Computed values

Compound & Space group & Functional & V/N [A^3/atom] & measured \\
\hline
orthorhombic La$_5$RhGa$_2$ & Pbam & revTPSS & 28.5 & - \\
orthorhombic Fe$_2$Co$_5$Sn & Pbam & DFT (r2SCAN) & 12.3 & - \\
monoclinic AgSbBr$_4$ & P2/c & r²SCAN+rVV10 & 30.6 & - \\
cubic InGa$_{12}$Al$_3$N$_{16}$ & I-43m & DFT (r2SCAN) & 11.4 & - \\
Sc5Si2Te & I4/mcm & r²SCAN+rVV10 & 20.5 & - \\
cubic MgNi$_3$O$_4$ & Pm-3m & r²SCAN+U & 9.2 & - \\
Fe2O(PO4) & C2/c & hybrid DFT (HSE06) & 11.2 & volume = 11.10 Å³/atom (diffraction) \\
NiAs-type platinum monobismuthide & - & DFT-PBEsol & 22.6 & volume = 22.13 Å³/atom (diffraction) \\
monoclinic CuScTe$_2$ & C2/m & r²SCAN+rVV10 & 25.0 & - \\
orthorhombic CaGe & Cmcm & r²SCAN+rVV10 & 24.3 & - \\
triclinic Na$_2$BSO$_4$F$_3$ & P-1 & r²SCAN+rVV10 & 11.4 & - \\
orthorhombic CdTi$_2$O$_5$ & Cmcm & hybrid DFT (HSE06) & 12.3 & - \\